Computed values

BrClInTl (P4mm) / DFT (PBE) / volume: 32 Å³ per atom
Co3Au3Sn2 (P-6m2), +3% biaxial strain in the (0001) plane, other dimensions held / PET-OMat-S (machine-learned potential) / energy relative to the unstrained cell: 17.58 meV/atom / mean in-plane stress, positive in tension: 5.104 GPa
edgarbaileyite (Hg$_6$O$_7$Si$_2$), uniaxial strain ε = -1% along [010] / DFT (PBEsol) / volume: 17 Å³ per atom [measured: unstrained Hg6O7Si2 (C2/m): volume = 16.74 Å³/atom (diffraction)]
NbSe$_2$, nanosheet, strained +0.75% along both in-plane axes / DFT-LDA / density of states within about 0.2 eV of the Fermi level: 0.919 states/eV per atom / energy relative to the unstrained cell: 1.541 meV/atom / mean in-plane stress, positive in tension: 0.911 N/m
Cd$_2$H$_2$O$_5$Si (Imm2) / MACE-MPA-0 (machine-learned potential) (remark: without LO-TO splitting) / top optical phonon: 3633 cm⁻¹
Co$_2$FeSi$_6$ (P-3m1) / r²SCAN+rVV10 / density of states within about 0.2 eV of the Fermi level: 0.499 states/eV per atom
Pb2ZrTiO6 (I4/m), +3% biaxial strain in the (001) plane / mBJ (remark: doubtful) / mean electron mass: 1.01 electron masses
CdO$_6$Zn$_5$ (Pmm2), biaxially strained by +2.4% in the (001) plane / PET-OMAD-S (machine-learned potential) / volume: 12 Å³ per atom
GaLi$_2$Pt (F-43m) / DFT (PBEsol) / lattice constant a: 6.016 Å / density: 8.501 g/cm³ / mean distance to the nearest neighbour: 2.605 Å [measured: a = 6.069 Å (diffraction)]
rutile F$_2$Ni, biaxially strained by -2.4% in the (001) plane / DFT (PBEsol) / strain normal to the (001) plane: 2.295 %
AlO$_4$V (Cmmm) / MACE-MPA-0+D3(BJ) (machine-learned potential) / lowest optical phonon at the zone centre (negative if imaginary): -218.1 cm⁻¹
HfZr$_3$ (Pm-3m) / PET-OMat-S (machine-learned potential) / volume: 23 Å³ per atom
famatinite-type AsCu$_3$Se$_4$ / DFT (PBEsol) / lattice constant a: 5.540 Å / lattice constant c: 10.98 Å / density: 5.732 g/cm³ / mean distance to the nearest neighbour: 2.376 Å / shortest distance from Se to its first shell of neighbours: 2.360 Å / longest distance from Se to its first shell of neighbours: 2.471 Å [measured: a = 5.57, c = 10.957 Å (tetragonal, sphalerite-like), density = 5.61 g/cm³]
GeO$_8$Si$_3$ (C2), biaxially strained by +2.4% in the (001) plane / rigid-ion Morse (force field) / energy relative to the unstrained cell: 1.611 meV/atom / mean in-plane stress, positive in tension: 0.605 GPa
GaO$_6$Pb$_2$Sb (P4/mmm), uniaxial strain ε = +0.75% along [110] / HSE06@PBE / computed band gap: 1.8 eV
Al$_2$N$_5$Sc$_3$ (R-3m) / DFT (PBEsol) / volume: 10 Å³ per atom